| Compound | Space group | System | measured | Method | Result |
|---|---|---|---|---|---|
| LiLa2Cd | #225 | - | - | DFT-r2SCAN | ΔH_f -0.2 eV atom⁻¹ |
| Sc3Pd3GeAs2 | P-62m | - | - | DFT-r2SCAN | rigidity modulus 55 GPa; elastic modulus (E) 145 GPa |
| cubic elpasolite Rb2NaLuF6 | - | - | - | DFT-HSE06 | calculated min. direct gap 8.65 eV |
| Hf4Os3Ir2Sb4 | P-42m | no spin | - | DFT-PBE | ΔH_f -0.5 eV atom⁻¹ |
| Ruddlesden-Popper distrontium titanate | - | - | density = 4.7 g/cm³ | r2SCANh | calculated min. direct gap 3.47 eV; ρ 5.05 g/cm³; energy relative to the most stable decomposition products -11 meV atom⁻¹ |
| Y2SnC6 | #164 | - | - | r2SCAN+rVV10 | magnetic moment per atom 0.0 Bohr magnetons per atom |
| MnMoO3F3 | #1 | - | - | r2SCAN+U | calculated bandgap energy 1.3 eV |
| CsRb3Cl4 | #166 | - | - | r2SCAN+rVV10 | ρ 3.01 g/cm³; energy relative to the most stable decomposition products 16 meV atom⁻¹; E_coh per atom 3.35 eV atom⁻¹ |
| Sr2SbBr | #166 | - | - | DFT-r2SCAN | ΔH_f -1.7 eV atom⁻¹ |
| half-Heusler HoNiSb | - | - | volume = 20.46 Å³/atom (diffraction) | DFT-PBE | volume 21 Å³/atom |
| EuRhGa2 | Cmcm | - | - | DFT-r2SCAN | ΔH_f -0.7 eV atom⁻¹ |
| BaS2 | C2/c | - | - | DFT-r2SCAN | energy released on O2 uptake 4.90 eV per molecule; first-step O2 uptake by mass 15.9 % |
| Np2ScIr3 | #194 | - | - | DFT-r2SCAN | magnetic moment per atom 0.0 Bohr magnetons per atom |
| ZrPtGe | #189 | - | - | DFT-r2SCAN | ΔH_f -1.0 eV atom⁻¹ |
| Li2Ta2CN2 | #186 | treated as non-magnetic | - | DFT-r2SCAN | ΔH_f -1.0 eV atom⁻¹ |
| Y2Co3Ni | #15 | - | - | DFT-r2SCAN | maximum local magnetic moment 1.65 μ_B; magnetization 0.40 T; magnitude of the spin polarisation of the Fermi-level density of states 37 %; energy advantage of parallel spin alignment over the best alternative arrangement 29 meV per magnetic atom |